Simulation summary

1. Zn3Se2Te (space group Imm2): Stillinger-Weber (force field) volume 24.7 Å³ per atom
2. orthorhombic AgGa2Ge5 (space group Fmmm, No. 69): DFT-PBEsol (remark: without LO-TO splitting) highest zone-center phonon 149 cm⁻¹
3. chalcopyrite CuGaTe2, +3% uniaxial deformation along [100], cell otherwise fixed: HISS+SOC lowest optical phonon at the zone centre (negative if imaginary) 61.60 cm⁻¹
4. cubic Ti4O (space group Pm-3m, No. 221): DFT-PBEsol phonon-limited resistivity at 300 K 25.6 μΩ cm
5. stannite Cu2ZnSiTe4 (space group I-42m), +2.4% biaxial strain in the (100) plane: DFT (LDA) volume 26.4 Å³ per atom
6. trigonal Cd3HgSTe3 (space group P3m1, No. 156): r2SCAN+D4+SOC (remark: doubtful: the gap is so narrow that the bands may be crossed or inverted) calculated band gap 0.02 eV
7. Co3Si (space group Pm-3m), +1.5% biaxial strain in the (111) plane: HISS (remark: without LO-TO splitting) highest zone-center phonon 313 cm⁻¹
8. tetragonal W2NbIr (space group P4_2/mmc, No. 131): DFT-HSE06 density of states within about 0.2 eV of the Fermi level 0.883 states/eV per atom
9. tetragonal WRu3Al2 (space group P4/mmm, No. 123), +2% biaxial strain parallel to (100): HISS (remark: without LO-TO splitting) highest zone-center phonon 381 cm⁻¹
10. monoclinic Ga4TiO8 (space group C2/m, No. 12): HSEsol volume 10.9 Å³ per atom
11. orthorhombic CaPtGe (space group Imm2, No. 44): DFT-PBEsol volume 19.3 Å³ per atom; vs observed: CaPtGe (Pnma): volume = 19.59 Å³/atom (diffraction)
12. monoclinic TlAlSSe (space group Pm, No. 6): r2SCAN+D3(BJ) density 5.386 g/cm³, mean distance to the nearest neighbour 2.450 Å, lattice constant a 6.747 Å, lattice constant b 3.839 Å, lattice constant c 8.499 Å, β of the conventional cell 106.4 °